DFT results

SnSi₅ [#119] / DFT (r2SCAN) / cell length a: 3.970 Å / lattice parameter c: 16.94 Å / calculated density: 3.223 g/cm^3 / avg. NN distance r_NN: 2.408 Å / shortest Sn nearest-neighbour distance: 2.549 Å / d_max from Sn to its first coordination shell: 2.549 Å
Pd₂P₄SO₁₁ [#3] / MACE-MPA-0 (machine-learned potential) / V/N: 15.7 Å³/atom
ordered Mg₀.₅Cd₀.₂₅Zn₀.₂₅O [#156] / DFT (PBEsol) / V/N: 12.9 Å³/atom
B19 TiPd [Pmma] / DFT (LDA) / electronic density of states near the Fermi level (within about 0.2 eV): 1.200 states/eV per atom / mean carrier speed at the Fermi energy: 2.839 10⁵ m/s
ordered Mo₀.₂₅W₀.₇₅Se₃ [#148] / hybrid DFT (HSE06) / V/N: 21.7 Å³/atom
TiHf2S2Se4 [C2] / rVV10 (remark: without LO-TO splitting) / top zone-centre optical mode: 297 1/cm
MgYGaO₄ [#74], with the lattice vectors of MgScGaO₄ / DFT (LDA) / calculated minimum direct energy gap: 3.044 eV
Rb₂Cs₂OBr₂ [#139] / DFT (PBEsol) / lowest optical phonon frequency at Γ (imaginary shown as negative): -26.88 1/cm
Rb₂CdF₂Br₂ [#139] / r2SCAN+D3(BJ) / electron effective mass m*: 0.44 m0
Au₂B [#194] / hybrid DFT (HSE06) / E_f: 0.58 eV/atom
CdHg₅Te₆ [#156], under uniaxial strain of -0.8% in the [0001] direction / DFT (LDA) / V/N: 33.8 Å³/atom
TiPt₂In [#123] / LDA+SOC / calculated VBM–CBM gap: 0.00 eV
Ga₂GeTe [#122] / PET-OMat-S (machine-learned potential) / V/N: 27.8 Å³/atom
Nb₆VAl [#65] / hybrid DFT (HSE06) / V/N: 17.0 Å³/atom
face-centered cubic gold, under uniaxial strain of +3% in the [110] direction / AM05 / V/N: 17.0 Å³/atom; vs experimental value: unstrained Au (Fm-3m): volume = 16.96 Å³/atom (diffraction)
CaY₂O₄ [#63] / hybrid DFT (HSE06) / calculated VBM–CBM gap: 4.72 eV